First-principles data

Task: estimate the RS-DDH result for scheelite-type yttrium vanadate ((100)-plane biaxial strain: -2.4%).
Answer: calculated band gap 4.70 eV
Measurements on unstrained YVO4 (I41/amd) find a band gap of 3.7 eV (host lattice of activated phosphor).

Task: estimate the MACE-MPA-0 (machine-learned potential) result for CdZnAsH (space group #166).
Answer: formation energy 0.05 eV per atom

Q: What does r2SCAN+D3(BJ) give for C10H18Br2N4S2Sn (space group #2) (under uniaxial strain of +2.4% in the [010] direction, other dimensions fixed) (remark: doubtful: the cells may differ in a second way, such as a distortion that only some of them made, so their differences needn't come from the stated change)?
A: The electron effective mass is 2.58 electron masses.

Task: estimate the r²SCAN result for Fe8Co4SiGe3 (space group P-43m).
Answer: elastic constant C44 143.5 GPa, largest spin moment on one atom 2.901 μB, Poisson's ratio (Hill average) 0.304, longitudinal speed of sound in a polycrystal 5.963 km/s, transverse speed of sound in a polycrystal 3.162 km/s and elastic Debye temperature 468.1 K

Q: What does r²SCAN give for ψ-Au3In2?
A: The volume is 21.3 Å³ per atom.

Task: estimate the LDA result for MnCo7 (space group Fm-3m) (+1% biaxial strain in the (110) plane).
Answer: magnetic moment 1.35 μB per atom

Q: What does HSE06+D3(BJ) give for TiMo2TaS8 (space group #187) (uniaxial [1-100] strain of +0.8%)?
A: The calculated band gap is 0.00 eV.

Task: estimate the r²SCAN result for SrTiN2O8 (space group #15) ((100)-plane biaxial strain: -3.6%).
Answer: longest distance from Sr to its first shell of neighbours 2.779 Å and strain normal to the (100) plane 3.147 %

Q: What does HSE06@PBE give for MgCdZn2O4 (space group #6)?
A: The calculated band gap is 2.42 eV.

Task: estimate the SCAN+rVV10 result for BiGaSO6 (space group #149).
Answer: volume 11.2 Å³ per atom

Task: estimate the r²SCAN result for Y6ScGaN8 (space group #10) ((001)-plane biaxial strain: -1.5%).
Answer: volume 13.3 Å³ per atom

Task: estimate the HSE06 result for Cs2TiCl4IBr (space group #107).
Answer: calculated smallest direct gap 2.488 eV

Task: estimate the TASK result for K6OSe2 (space group #164).
Answer: electron effective mass 0.45 electron masses

Task: estimate the PBEsol result for InGaSb2 (space group #156).
Answer: elastic constant C44 19.58 GPa, Poisson's ratio (Hill average) 0.280, Vickers hardness (empirical estimate) 3.589 GPa, longitudinal speed of sound in a polycrystal 3.714 km/s, transverse speed of sound in a polycrystal 2.055 km/s and elastic Debye temperature 215.7 K

Task: estimate the WC result for SrPd2SnP (space group I4mm) (+2.4% biaxial strain in the (001) plane).
Answer: density of states within about 0.2 eV of the Fermi level 0.424 states/eV per atom

Task: estimate the MS1 result for Cr3W3Ge2 (space group R32).
Answer: density of states within about 0.2 eV of the Fermi level 0.619 states/eV per atom

Task: estimate the PBEsol+DMFT result for Zr8Co4SnSb3 (space group #8).
Answer: largest lasting moment of a d shell in the paramagnet 0.134 μB, largest instantaneous moment of a d shell 1.454 μB and mass enhancement of the quasiparticles 1.111

Task: estimate the LDA result for CsVCl6 (space group F-43m).
Answer: electron effective mass 1.20 electron masses

Task: estimate the r²SCAN result for K2AgCl (space group #63) (+2.25% shear, axes [001] and [100]).
Answer: mean distance to the nearest neighbour 3.026 Å, shortest distance from Cl to its first shell of neighbours 3.100 Å and longest distance from Cl to its first shell of neighbours 3.276 Å

Task: estimate the WC result for In5Br4I (space group C2/m) (remark: doubtful).
Answer: electron effective mass 0.23 electron masses

Q: What does r²SCAN give for LaY2Co4Ga2 (space group #12) (uniaxial [001] strain of +1.5%)?
A: The density of states within about 0.2 eV of the Fermi level is 0.654 states/eV per atom, the spin polarisation near the Fermi level is -19.99 % and the largest spin moment on one atom is 1.531 μB.

Task: estimate the LDA result for SrPbH6 (space group #148) (remark: doubtful; without LO-TO splitting).
Answer: highest zone-center phonon 1268 cm⁻¹

Task: estimate the PBEsol result for PdAgSn (space group #99) (pressure: 4 GPa).
Answer: volume 17.2 Å³ per atom

Task: estimate the r²SCAN result for PbZn4S3Se2 (space group #107).
Answer: volume 20.7 Å³ per atom

Q: What does HSE06 give for AgAlS2 (silver aluminum disulfide) (space group #40)?
A: The calculated smallest direct gap is 1.254 eV.
In the lab, AgAlS2 (I-42d) shows a band gap of 3.19 eV (the energy of the direct band-edge exciton, at 300 K, by thermoreflectance spectroscopy, on a single crystal).

Task: estimate the r2SCAN+D3(BJ) result for C16H6Cl2N4 (space group #14) (pressure: 4 GPa).
Answer: volume 9.4 Å³ per atom
In the lab, C16H6Cl2N4 (P21/c) at ambient pressure shows a volume of 11.69 Å³/atom (296 K, diffraction).

Task: estimate the r2SCAN+SOC result for Pd6AuCu (space group P4/mmm) (remark: doubtful).
Answer: density of states within about 0.2 eV of the Fermi level 1.014 states/eV per atom

Task: estimate the PBEsol result for Na2SrSe2 (space group #164).
Answer: calculated band gap 2.34 eV

Task: estimate the optPBE-vdW result for Ga2AsBi (space group #122) (pressure: 3 GPa).
Answer: volume 26.9 Å³ per atom

Task: estimate the HSE06+D3 result for C8H8O2Te2 (space group #2).
Answer: calculated band gap 1.19 eV

Q: What does r²SCAN give for VCu (space group #221) (remark: doubtful: the cell is unstable against strain in DFT)?
A: The bulk modulus is 186 GPa.

Task: estimate the r2SCAN-L result for La2PdAs2 (space group #194) (pressure: 1.5 GPa).
Answer: reflectance at 589 nm 36.67 %, refractive index at 589 nm 3.307, extinction coefficient at 589 nm 1.530, refractive index at 193 nm 1.636 and extinction coefficient at 193 nm 2.130